{"formula": "2H-GaP", "observed": "GaP (F-43m): volume = 20.24 Å³/atom (diffraction)", "xc": "r2SCAN+D3(BJ)", "volume [Å³ per atom]": 20}